Calculated properties

## CoCuAl2 (P4/mmm), at 5 GPa
PET-OMat-S (machine-learned potential) results
average volume per atom: 12.0 A^3/atom

## MgZn3O4 (P3m1), -0.75% biaxial strain in the (10-10) plane
MACE-MPA-0+D3(BJ) (machine-learned potential) results
average volume per atom: 12.0 A^3/atom

## MnFePtNi (Pmmm)
LDA results
average volume per atom: 11.8 A^3/atom

## As2Sn2O7 (Fd-3m)
r²SCAN+D3(BJ)-ATM results
average volume per atom: 12.1 A^3/atom

## Al₂PAs (R3m), ε_[11-20] = -1.5%, uniaxial
GFN1-xTB (tight binding) results
average volume per atom: 21.3 A^3/atom

## K₂Au₃ (Immm)
LDA results
average volume per atom: 25.2 A^3/atom
measured: volume = 27.04 Å³/atom (diffraction)

## In5GaTe2Se4 (P3m1)
PET-OMAD-S+D3(BJ) (machine-learned potential) results
average volume per atom: 28.2 A^3/atom

## K2AgFeF6 (Fm-3m)
CHGNet 0.3.0 (machine-learned potential) results
average volume per atom: 16.8 A^3/atom

## Fe₃PtCo (P4mm)
PBE results
average volume per atom: 12.7 A^3/atom

## CaPbHf2O6 (P4mm)
SevenNet-l3i5 (machine-learned potential) results
average volume per atom: 14.3 A^3/atom

## Cs2LiInCl6 (Fm-3m)
vdW-DF-C09 results
average volume per atom: 26.8 A^3/atom
measured: Cs2LiInCl6 (R-3m): volume = 28.02 Å³/atom (diffraction)

## FeCo₇ (Cmm2)
EAM (force field) results
average volume per atom: 11.2 A^3/atom

## HfMoPt₈ (P-1), ε_[001] = -1.2%, uniaxial
vdW-DF results
average volume per atom: 16.5 A^3/atom

## Cd₃SeTe₂ (P3m1), at a pressure of 3 GPa
PBE+D3 results
average volume per atom: 31.1 A^3/atom

## Y₂TaNbO₈ (P2), at a pressure of 8 GPa
PBEsol results
average volume per atom: 11.5 A^3/atom

## Sn3Si5 (R3m)
GFN1-xTB (tight binding) results
average volume per atom: 25.7 A^3/atom